Task: estimate the DFT-HSE06 result for AgZn2GaSe2S2 in Cm.
Answer: calculated least direct gap 1.46 eV

Q: What does DFT-HSE06 give for yttrium sulfide fluoride in P63/mmc?
A: The calculated least direct gap is 4.36 eV and the calculated band gap with spin-orbit coupling is 3.53 eV.

Task: estimate the DFT-HSE06 result for SbNS2F6 in C2/m.
Answer: calculated least direct gap 3.45 eV

Q: What does DFT-HSE06 give for cerium(IV) germanate in I41/amd?
A: The calculated least direct gap is 3.33 eV.

Q: What does DFT-HSE06 give for Tl2Cu2HfS4 in C2/m?
A: The calculated least direct gap is 1.24 eV.

Task: estimate the DFT-HSE06 result for m-lanthanum niobate.
Answer: calculated least direct gap 5.44 eV
As measured, it has a band gap of 4.35 eV (monoclinic fergusonite, powder, UV-vis diffuse reflectance).

Q: What does DFT-r2SCAN give for CuGa5Se8 in P-42m?
A: The calculated least direct gap is 0.92 eV.

Q: What does DFT-HSE06 give for Bi2SeS2 in Pnma?
A: The calculated least direct gap is 1.94 eV, the calculated band gap with spin-orbit coupling is 1.36 eV, the density is 6.64 g/cm³ and the energy above competing phases is 6 meV/atom.